{"formula": "Pb2SnSTe2", "sg": "Cm", "xc": "r2SCAN meta-GGA", "formation energy from the elements [eV/atom]": -0.44}
{"formula": "Li4Rh2HgSi", "sg": "R3m", "xc": "DFT (PBEsol)", "DOS near E_F (about ±0.4 eV) [states/eV per atom]": 0.384}
{"formula": "Pb2TeS", "sg": "P4/mmm", "xc": "LAK", "cell volume per atom [Å³/atom]": 33.3}
{"formula": "SrCrO4", "sg": "P21/c", "case": "Ba substituting for Sr, 1 in 4", "xc": "DFT (PBEsol)", "unit cell dimension a [Å]": 6.783, "unit-cell parameter b [Å]": 7.449, "c-axis length [Å]": 8.633, "avg. dopant–NN distance (9 neighbors) [Å]": 2.756, "relative change in volume per atom [%]": 3.591}
{"formula": "ZrCl4", "sg": "P2/c", "xc": "optB88-vdW", "cell volume per atom [Å³/atom]": 26.9, "experiment": "volume 27.82 Å³/atom (diffraction)"}
{"formula": "Sb6SSe2Te6", "sg": "Cm", "case": "2D sheet, layer count 1", "xc": "SevenNet-l3i5+D3(BJ) (machine-learned potential)", "formation energy from the elements [eV/atom]": -0.10}
{"formula": "RbSrAu10", "sg": "P6/mmm", "xc": "SevenNet-0 (machine-learned potential)", "Debye characteristic temperature from elastic data [K]": 136.8}
{"formula": "Mn3Pt", "sg": "P63/mmc", "case": "(0001) surface, 7.9 Å film", "xc": "PET-OMat-S (machine-learned potential)", "surface formation energy [J/m^2]": 2.18}
{"formula": "SnSi4Ge5", "sg": "I-4m2", "case": "Si_i^×, 30-atom host supercell", "xc": "DFT (PBEsol)", "largest displacement magnitude among host-lattice atoms [Å]": 0.166}
{"formula": "Zr3CN", "sg": "R3c", "case": "V_C^×, 30-atom host supercell", "xc": "r2SCAN meta-GGA", "DOS near E_F (about ±0.4 eV) [states/eV per atom]": 0.614}
{"formula": "WMoAs2I2", "sg": "Pm", "case": "sheet, 1 layer", "xc": "DFT-LDA", "remark": "doubtful: it includes the strain energy of another functional's geometry", "formation energy from the elements [eV/atom]": -0.03}
{"formula": "HfMoN2", "sg": "P-6m2", "case": "Zr_Hf, dopant: Zr, 11.1%", "xc": "r2SCAN meta-GGA", "unit cell dimension a [Å]": 2.949, "c-axis length [Å]": 5.806, "avg. dopant–NN distance (6 neighbors) [Å]": 2.333, "relative change in volume per atom [%]": 0.256}